Cr₂Hf₂C₃ (space group No. 160), (101̄0) plane strained biaxially by +2%
functional: r2SCAN meta-GGA
unit-cell parameter a: 3.149 Å
lattice parameter c: 28.14 Å
density: 10.07 g/cc
avg. NN distance rNN: 2.085 Å
shortest bond length from C to its first coordination sphere: 1.899 Å
maximum first-shell bond length around carbon: 2.335 Å

ZrPt₈ (space group No. 139)
functional: r2SCAN meta-GGA
unit-cell parameter a: 8.449 Å
lattice parameter c: 3.973 Å
density: 19.34 g/cc
avg. NN distance rNN: 2.797 Å
expt.: a = 8.413, c = 3.955 Å (polycrystal, X-ray diffraction at room temperature)

Mn₃AlTe₆ (space group No. 6), pressure: 1.5 GPa
functional: DFT (PBEsol)
unit-cell parameter a: 6.785 Å
unit-cell edge length b: 3.909 Å
lattice parameter c: 9.459 Å
density: 6.464 g/cc
avg. NN distance rNN: 2.636 Å
shortest bond length from Te to its first coordination sphere: 2.560 Å

ZrPdAuIn (space group No. 216), (111) plane strained biaxially by +1%
functional: r2SCAN meta-GGA
unit-cell parameter a: 6.704 Å
density: 11.23 g/cc
avg. NN distance rNN: 2.863 Å
shortest bond length from Zr to its first coordination sphere: 2.864 Å
maximum first-shell bond length around zirconium: 2.916 Å
strain perpendicular to the (111) plane: -0.824 %

K₂BaIrO₅ (space group No. 71), (001) plane strained biaxially by +0.5%
functional: r2SCAN meta-GGA
unit-cell parameter a: 3.865 Å
unit-cell edge length b: 5.939 Å
lattice parameter c: 12.55 Å
density: 5.624 g/cc
avg. NN distance rNN: 2.207 Å
shortest bond length from Ir to its first coordination sphere: 1.933 Å

Hf₆P₃Se₄S₂ (space group No. 12)
functional: r²SCAN+D3(BJ)
unit-cell parameter a: 6.351 Å
unit-cell edge length b: 11.00 Å
lattice parameter c: 9.359 Å
density: 8.037 g/cc
avg. NN distance rNN: 2.576 Å
∠(a, c) of the conventional cell: 102.7 °

Fe₄Al (space group No. 87)
functional: DFT (PBEsol)
unit-cell parameter a: 5.478 Å
lattice parameter c: 3.821 Å
density: 7.253 g/cc
avg. NN distance rNN: 2.427 Å

Y₃CuSe₆ (space group No. 2), +1% uniaxial deformation along [001]
functional: r2SCAN meta-GGA
unit-cell parameter a: 4.267 Å
unit-cell edge length b: 6.948 Å
lattice parameter c: 8.849 Å
density: 5.259 g/cc
avg. NN distance rNN: 2.623 Å
shortest bond length from Y to its first coordination sphere: 2.842 Å

ZrHfSe₂Te₂ (space group No. 10), +1.5% uniaxial deformation along [100]
functional: r²SCAN+rVV10
unit-cell parameter a: 6.690 Å
unit-cell edge length b: 3.866 Å
lattice parameter c: 6.683 Å
density: 6.572 g/cc
avg. NN distance rNN: 2.745 Å
shortest bond length from Zr to its first coordination sphere: 2.701 Å

Zr₃TaNb₈ (space group No. 160), (101̄0) plane strained biaxially by +0.5%
functional: r2SCAN meta-GGA
unit-cell parameter a: 5.483 Å
lattice parameter c: 27.18 Å
density: 8.382 g/cc
avg. NN distance rNN: 2.886 Å
shortest bond length from Zr to its first coordination sphere: 3.170 Å
maximum first-shell bond length around zirconium: 3.438 Å

molybdenum tetrabromide (space group No. 12), -0.8% uniaxial deformation along [001]
functional: r²SCAN+rVV10
unit-cell parameter a: 12.19 Å
unit-cell edge length b: 6.930 Å
lattice parameter c: 8.538 Å
density: 5.094 g/cc
avg. NN distance rNN: 2.505 Å
shortest bond length from Br to its first coordination sphere: 2.458 Å

TaPtSe₄ (space group No. 10)
functional: r²SCAN+D3(BJ)
unit-cell parameter a: 5.956 Å
unit-cell edge length b: 3.643 Å
lattice parameter c: 6.276 Å
density: 8.438 g/cc
avg. NN distance rNN: 2.547 Å
∠(a, c) of the conventional cell: 90.23 °

Mg5PdIn2 (space group I4/mmm), +1% biaxial strain in the (001) plane
functional: r2SCAN meta-GGA
unit-cell parameter a: 6.269 Å
lattice parameter c: 8.281 Å
density: 4.670 g/cc
avg. NN distance rNN: 3.033 Å
shortest bond length from Mg to its first coordination sphere: 3.033 Å
maximum first-shell bond length around magnesium: 3.134 Å

In₄Ga₃P₅Bi₂ (space group No. 160)
functional: r2SCAN meta-GGA
unit-cell parameter a: 3.818 Å
lattice parameter c: 72.43 Å
density: 6.761 g/cc
avg. NN distance rNN: 2.686 Å

Ti₅In₄Ga (space group No. 123), -3% uniaxial deformation along [110]
functional: r2SCAN meta-GGA
unit-cell parameter a: 2.917 Å
lattice parameter c: 21.27 Å
density: 7.055 g/cc
avg. NN distance rNN: 2.864 Å
shortest bond length from Ti to its first coordination sphere: 2.739 Å
maximum first-shell bond length around titanium: 3.065 Å

Hg₂Zn₅S₇ (space group No. 119)
functional: HSE06 hybrid DFT
unit-cell parameter a: 3.916 Å
lattice parameter c: 39.34 Å
density: 5.244 g/cc
avg. NN distance rNN: 2.398 Å
shortest bond length from S to its first coordination sphere: 2.356 Å
maximum first-shell bond length around sulfur: 2.541 Å

AgCu₃Zn₄ (space group No. 123)
functional: r2SCAN meta-GGA
unit-cell parameter a: 3.973 Å
lattice parameter c: 6.713 Å
density: 8.776 g/cc
avg. NN distance rNN: 2.569 Å
shortest bond length from Ag to its first coordination sphere: 2.668 Å
maximum first-shell bond length around silver: 2.809 Å

Sn₆S₂PoTe₃ (space group No. 12), +1.5% uniaxial deformation along [010]
functional: r2SCAN meta-GGA
unit-cell parameter a: 7.534 Å
unit-cell edge length b: 13.68 Å
lattice parameter c: 7.596 Å
density: 6.200 g/cc
avg. NN distance rNN: 2.928 Å
shortest bond length from Po to its first coordination sphere: 3.191 Å

Sb₆SeS₅ (space group No. 1), pressure: 0.5 GPa
functional: r²SCAN+D3(BJ)
unit-cell parameter a: 5.562 Å
unit-cell edge length b: 7.460 Å
lattice parameter c: 8.597 Å
density: 5.035 g/cc
avg. NN distance rNN: 2.532 Å
shortest bond length from Se to its first coordination sphere: 2.650 Å

Pb₄Ge₃Sn (space group No. 35), (100) plane strained biaxially by +1%
functional: r2SCAN meta-GGA
unit-cell parameter a: 8.596 Å
unit-cell edge length b: 9.278 Å
lattice parameter c: 6.780 Å
density: 7.158 g/cc
avg. NN distance rNN: 2.677 Å
shortest bond length from Sn to its first coordination sphere: 2.689 Å

C₁₂H₁₂N₂Te₂ (space group No. 2), pressure: 6 GPa
functional: HSE06+D3
unit-cell parameter a: 6.346 Å
unit-cell edge length b: 6.790 Å
lattice parameter c: 7.193 Å
density: 2.900 g/cc
avg. NN distance rNN: 1.210 Å
shortest bond length from Te to its first coordination sphere: 2.089 Å

CsBiSSe (space group No. 160)
functional: HSE06 hybrid DFT
unit-cell parameter a: 4.258 Å
lattice parameter c: 24.67 Å
density: 5.825 g/cc
avg. NN distance rNN: 3.046 Å
shortest bond length from Cs to its first coordination sphere: 3.472 Å
maximum first-shell bond length around cesium: 3.606 Å

Sr₂MnO₃ (space group No. 15)
functional: r2SCAN meta-GGA
remark: not the ground state
unit-cell parameter a: 5.650 Å
unit-cell edge length b: 11.09 Å
lattice parameter c: 12.01 Å
density: 4.922 g/cc
avg. NN distance rNN: 2.158 Å
∠(a, c) of the conventional cell: 93.79 °

PbHg2ZnS4 (space group R3m)
functional: HSE06 hybrid DFT
unit-cell parameter a: 4.114 Å
lattice parameter c: 43.25 Å
density: 6.302 g/cc
avg. NN distance rNN: 2.526 Å

Hf₃Zr₂VN₆ (space group No. 156), (0001) plane strained biaxially by -1%
functional: r2SCAN meta-GGA
unit-cell parameter a: 3.074 Å
lattice parameter c: 16.30 Å
density: 10.62 g/cc
avg. NN distance rNN: 2.221 Å
shortest bond length from Hf to its first coordination sphere: 2.230 Å
maximum first-shell bond length around hafnium: 2.263 Å

famatinite-type In₃GaAs₄, -1.5% uniaxial deformation along [001]
functional: r2SCAN meta-GGA
unit-cell parameter a: 6.031 Å
lattice parameter c: 11.80 Å
density: 5.523 g/cc
avg. NN distance rNN: 2.531 Å
shortest bond length from Ga to its first coordination sphere: 2.468 Å
maximum first-shell bond length around gallium: 2.468 Å

ScIrCoGe (space group No. 216), pressure: 15 GPa
functional: r2SCAN meta-GGA
unit-cell parameter a: 5.989 Å
density: 11.40 g/cc
avg. NN distance rNN: 2.593 Å
shortest bond length from Ge to its first coordination sphere: 2.593 Å
maximum first-shell bond length around germanium: 2.593 Å
volume change: -6.990 %

γ-CuTi-type TiAg, +1.6% uniaxial deformation along [110]
functional: r2SCAN meta-GGA
unit-cell parameter a: 2.911 Å
lattice parameter c: 8.118 Å
density: 7.523 g/cc
avg. NN distance rNN: 2.835 Å
shortest bond length from Ti to its first coordination sphere: 2.773 Å
maximum first-shell bond length around titanium: 2.946 Å
expt.: unstrained TiAg (P4/nmm): a = 2.903 Å

C₈H₄N₂ (space group No. 14), pressure: 2 GPa
functional: HSE06+D3
unit-cell parameter a: 3.680 Å
unit-cell edge length b: 6.956 Å
lattice parameter c: 11.24 Å
density: 1.508 g/cc
avg. NN distance rNN: 1.145 Å
shortest bond length from H to its first coordination sphere: 1.078 Å
expt.: C8H4N2 (P21/c): a = 3.868, b = 7.08, c = 12.127 Å (single crystal, 293 K, single-crystal diffraction, on the paper's own axes)

Ru₄Ni (space group No. 71)
functional: r2SCAN meta-GGA
unit-cell parameter a: 2.677 Å
unit-cell edge length b: 3.707 Å
lattice parameter c: 13.17 Å
density: 11.77 g/cc
avg. NN distance rNN: 2.569 Å

SnGe₃S₄ (space group No. 47), pressure: 1 GPa
functional: r2SCAN meta-GGA
unit-cell parameter a: 3.863 Å
unit-cell edge length b: 5.484 Å
lattice parameter c: 7.759 Å
density: 4.697 g/cc
avg. NN distance rNN: 2.699 Å
shortest bond length from Sn to its first coordination sphere: 2.742 Å

TaIrGe (space group No. 111)
functional: r2SCAN meta-GGA
unit-cell parameter a: 6.117 Å
lattice parameter c: 5.858 Å
density: 13.51 g/cc
avg. NN distance rNN: 2.599 Å